Simulation summary

r²SCAN predicts that the Ni-Ag compound Ni₄Ag₃ (I4/mmm) has an isotropic aggregate VS of 2.215 km s⁻¹ and a θD from the mean sound velocity of 311.9 K.
GGA-PBEsol predicts that manganese copper oxide (Mn₇CuO₈) (P4/mmm) (remark: not the ground state) has an elastic tensor component C13 of 106.4 GPa, an elastic tensor component C33 of 93.52 GPa, an elastic tensor component C44 of 43.31 GPa, a maximum atom-resolved spin moment of 3.987 Bohr magnetons, a polycrystalline Poisson's ratio ν (Hill average) of 0.370 and a longitudinal acoustic velocity (polycrystalline average) of 5.012 km s⁻¹.
r2SCAN+D3(BJ) gives C34H20F4O2 (P-1) (at 6 GPa) (remark: doubtful) an electron effective mass of 1.98 mₑ.
HSE gives cubic Mn₃Ga (Fm3̄m) (at 6 gigapascals) a density of states within about 0.2 eV of the Fermi energy of 0.317 states/eV per atom, a spin polarisation of the electronic states near the Fermi level of -7.54 % and a maximum atom-resolved spin moment of 4.307 Bohr magnetons. As measured, Mn3Ga (D0_22, I4/mmm) at ambient pressure has an ordered moment of 3.29 μB (for Mn, 2b site, total magnitude, tilted 21 deg from c-axis, neutron diffraction).
EAM (force field) gives Ti3Co2Cu (P-3m1) a GH of 31.16 GPa, a Young's modulus (Voigt–Reuss–Hill average) of 86.26 GPa, an elastic tensor component C11 of 212.1 GPa, an elastic tensor component C12 of 94.37 GPa, an elastic tensor component C13 of 66.52 GPa and an elastic tensor component C33 of 239.8 GPa.
HSE predicts that the Co-Pt-Cu compound Co₃Pt₄Cu₅ (P3m1) has a density of states within about 0.4 eV of the Fermi energy of 0.385 states/eV per atom, a spin polarisation of the electronic states near the Fermi level of -16.44 % and a maximum atom-resolved spin moment of 2.251 Bohr magnetons.
HSEsol predicts that the La-Ir-Cu-Ga compound La₂Ir₃CuGa₄ (P4̄m2) has a mean atomic volume of 18.4 A^3/atom.
r²SCAN predicts that the Hf-Ti-Pt-In compound HfTiPt₉In (I4/mmm) (at 8 gigapascals) has a volume change of -3.026 %.
GGA-PBEsol predicts that lanthanum platinum lead silicide (LaPtPb₂Si) (I4mm) has a mean atomic volume of 24.1 A^3/atom.
rev-vdW-DF2 gives Sn2ZnCdTe4 (P3m1) (+2% biaxial strain in the (0001) plane) a theoretical lowest direct band-gap energy E_dir of 0.472 eV.
GGA-PBEsol predicts that the Ba-Ir-Tl compound BaIr₂Tl₅ (Immm) has a mean atomic volume of 25.2 A^3/atom.
BEEF-vdW predicts that Li6PO5Cl (F-43m) has a mean atomic volume of 10.9 A^3/atom.
LDA predicts that hexagonal vanadium diboride (biaxial ε∥ = -2.4%, (0001) plane) has a lowest zone-center optical phonon frequency (negative if imaginary) of 514.9 cm-1.
r²SCAN gives ScPt2Ag (P4/mmm) an elastic tensor component C13 of 139.3 GPa, an elastic tensor component C33 of 269.6 GPa, an elastic tensor component C44 of 86.03 GPa, a polycrystalline Poisson's ratio ν (Hill average) of 0.314, a longitudinal acoustic velocity (polycrystalline average) of 4.469 km s⁻¹ and an isotropic aggregate VS of 2.325 km s⁻¹.
GGA-PBEsol predicts that Zr6ZnBi2 (P-62m) has a density of states within about 0.2 eV of the Fermi energy of 0.570 states/eV per atom.
r2SCAN+D3(BJ) predicts that ordered W₀.₇₅Mo₀.₂₅S₂ (Imm2) (at 8 gigapascals) has a mean atomic volume of 16.2 A^3/atom.
r2SCAN+rVV10 gives ordered NbReS₃.₅Te₀.₅ (Pm) (ε = +1.5% along [010], all other strain components zero) a theoretical lowest direct band-gap energy E_dir of 1.169 eV.
PBEsol+DMFT gives CrCo2CuN (P4/mmm) (on the lattice of CrCo2PdN) a maximum PM-phase persistent d-shell moment of 2.309 Bohr magnetons and a maximum equal-time d-shell moment of 2.921 Bohr magnetons.
GGA-PBEsol predicts that magnesium copper selenide (MgCuSe₂) (P6̄m2) has a bulk modulus of 63 GPa.
r2SCAN+D4 predicts that ordered Rb₂K₀.₅Na₀.₅As (P6̄m2) (in the Rb₄KNaSb₂ lattice) (remark: doubtful: the smearing may have much effect on the result) has a theoretical lowest direct band-gap energy E_dir of 0.218 eV.
PET-OMat-S (machine-learned potential) predicts that lithium orthoantimonate (Li₃SbO₄) (I4/mmm) has a GH of 79.06 GPa, a Young's modulus (Voigt–Reuss–Hill average) of 185.8 GPa, an elastic tensor component C11 of 264.9 GPa, an elastic tensor component C12 of 71.16 GPa, an elastic tensor component C13 of 48.28 GPa and an elastic tensor component C33 of 98.58 GPa.
GGA-PBEsol gives the Y-Au-Ga compound YAu₄Ga (Cmmm) (in the YCu₄Ga lattice) a θD from the mean sound velocity of 344.0 K.
r2SCAN+D3(BJ) gives sodium scandium oxide (NaScO₂) (R3̄m) (remark: doubtful) a hole conductivity effective mass (directional harmonic mean) of 0.979 mₑ.
r²SCAN gives barium sulphide (BaS) (P6₃/mmc) a mean atomic volume of 32.6 A^3/atom. In experiments on BaS (Fm-3m), the volume is 32.58 Å³/atom (diffraction).